{"formula": "BCl₅Sc₂Y₂", "sg": "C2/m, no. 12", "xc": "DFT (r2SCAN)", "number of 3p electrons per chlorine atom in filled states": 5.4, "band center ε_3p − EF of occupied Cl states [eV]": -6.26}
{"formula": "Bi₂HgRb₄", "sg": "R3̄m, no. 166", "xc": "r²SCAN+rVV10", "average atomic basin volume of rubidium from Bader analysis [Å^3]": 36.2, "average atomic basin volume of mercury from Bader analysis [Å^3]": 47.0, "average atomic basin volume of bismuth from Bader analysis [Å^3]": 71.2}
{"formula": "BiP₂S₇Tl", "sg": "P2₁/c, no. 14", "xc": "DFT (r2SCAN)", "electron density-of-states effective mass [m₀]": 3.7, "effective density of states in the conduction band at 300 K [per cm³]": 1.8e+20, "energy distance from the lowest conduction band to the next [eV]": 0.00, "effective mass of holes [m₀]": 1.3, "effective hole mass for density of states calculations [m₀]": 1.4, "effective density of states at the valence band edge at 300 K [per cm³]": 4.2e+19}
{"formula": "BiNiY₄", "sg": "P2₁/m, no. 11", "xc": "DFT (r2SCAN)", "distance between the nearest yttrium and nickel atoms [Å]": 2.60, "distance between the nearest yttrium and bismuth atoms [Å]": 3.17}
{"formula": "NbNi₂Se₃", "sg": "P2₁/m, no. 11", "xc": "r²SCAN+rVV10", "ρ × λ (worst axis) [×10⁻¹⁶ Ω m²]": 107}
{"formula": "Eu2H3Cl", "sg": "P-3m1", "xc": "DFT (r2SCAN)", "valence-band hole effective mass within the ab plane [m₀]": 0.13, "hole effective mass along c [m₀]": 2.8}
{"formula": "AsFeMg", "sg": "P4/nmm, no. 129", "xc": "DFT (r2SCAN)", "density of states at the Fermi level [per eV per atom]": 0.033}
{"formula": "Y5IrAu2", "sg": "Pbam", "xc": "DFT (r2SCAN)", "absorption cross section per unit volume of a small sphere in water from 400 to 700 nm [μm²/μm³]": 22, "absorption cross section per unit volume of a small sphere in water from 700 to 1350 nm [μm²/μm³]": 6.9}
{"formula": "Pt2RhSb", "sg": "P4/mmm", "xc": "DFT (r2SCAN)", "L*": 83, "CIE 1976 a* coordinate": -1, "yellowness (b*)": 2, "chroma (C*ab)": 2}
{"formula": "LiSe₄V₂", "sg": "C2/m, no. 12", "xc": "DFT (r2SCAN)", "average atomic basin volume of lithium from Bader analysis [Å^3]": 3.7, "average atomic basin volume of vanadium from Bader analysis [Å^3]": 10.1, "average atomic basin volume of selenium from Bader analysis [Å^3]": 29.5}
{"formula": "C₄H₂N₄S₄", "sg": "C2/c, no. 15", "xc": "r²SCAN+rVV10 shifted to the HSE06 gap", "static refractive index n(0)": 1.98, "optical permittivity ε_opt": 3.94, "index of refraction at 589 nm": 2.04, "long-wavelength birefringence": 0.267, "birefringence Δn at 589 nm": 0.287, "Abbe number": 24}
{"formula": "CsTl2MnBr8", "sg": "P2/m", "xc": "hybrid DFT (HSE06)", "calculated band gap [eV]": 0.00}
{"formula": "AlCaPt", "sg": "Pnma, no. 62", "xc": "DFT (r2SCAN)", "volume [Å³/atom]": 19.9, "lab value": "volume = 19.82 Å³/atom (293 K, diffraction)"}
{"formula": "NiO₃Pt", "sg": "R3̄, no. 148", "xc": "r²SCAN+U", "effective mass of electrons [m₀]": 3.00}
{"formula": "Fe₄HfTa", "sg": "F4̄3m, no. 216", "xc": "DFT (r2SCAN)", "bare intraband plasma frequency ħω_p [eV]": 3.58, "position of the lowest plasmon resonance [eV]": 19.83, "αs (opaque sample) [%]": 41, "T_vis of a 10 nm film [%]": 14, "avg. Im ε_inter for λ from 800 to 2500 nm": 33}
{"formula": "Pd2GeO6", "sg": "Pnnm", "xc": "r²SCAN shifted to the HSE06 gap", "index of refraction for a-polarized light (589 nm)": 3.14, "RI at 589 nm (along b)": 3.45, "index of refraction for c-polarized light (589 nm)": 3.45}
{"formula": "BiSe₃Si₂Y₆", "sg": "C2/m, no. 12", "xc": "r²SCAN+rVV10", "absorption cross section per unit volume of a small sphere in water from 400 to 700 nm [μm²/μm³]": 14, "absorption cross section per unit volume of a small sphere in water from 700 to 1350 nm [μm²/μm³]": 5.3}
{"formula": "CaSn₄Te₅", "sg": "I4/mmm, no. 139", "xc": "r²SCAN shifted to the HSE06 gap + SOC", "static refractive index n(0)": 6.09, "optical permittivity ε_opt": 37.1, "index of refraction at 589 nm": 3.62, "long-wavelength birefringence": 1.142, "birefringence Δn at 589 nm": 1.871, "direct absorption onset at α = 1 μm⁻¹ [eV]": 0.36}
{"formula": "GeNa₂S₄Th", "sg": "P2/m, no. 10", "xc": "DFT (r2SCAN)", "effective mass of electrons [m₀]": 1.10}
{"formula": "NaCl-type calcium selenide", "xc": "r²SCAN+rVV10", "G [GPa]": 37.3, "Young's modulus E [GPa]": 90.9, "transverse contraction ratio": 0.22, "ρ [g/cc]": 3.83, "K [GPa]": 53.9, "Ranganathan–Ostoja-Starzewski anisotropy index": 0.38, "lab value": "density = 3.8 g/cm³ (cubic, 298 K), bulk modulus = 51 GPa (equation of state)"}
{"formula": "C₈H₈CuN₁₄O₄", "sg": "P2₁/c, no. 14", "xc": "r²SCAN+rVV10", "total magnetic moment per atom [Bohr magnetons per atom]": 0.00}
{"formula": "Y3Pt3Al", "sg": "Cmcm", "xc": "DFT (r2SCAN)", "calculated band gap [eV]": 0.00}
{"formula": "V2Ru3As2", "sg": "R3m", "xc": "DFT (r2SCAN)", "volume [Å³/atom]": 14.6}
{"formula": "Bi₂IrMgO₆", "sg": "P2₁/c, no. 14", "xc": "DFT (r2SCAN)", "electric field gradient (EFG) Vzz at bismuth nuclei [×10²¹ V/m²]": -21.5, "EFG asymmetry parameter η at the Bi site": 0.84, "modulus of the bismuth nuclear quadrupole coupling e²Qq/h [MHz]": 219, "highest Bi NQR frequency [MHz]": 34.4, "electric field gradient (EFG) Vzz at magnesium nuclei [×10²¹ V/m²]": 0.72, "EFG asymmetry parameter η at the Mg site": 0.80}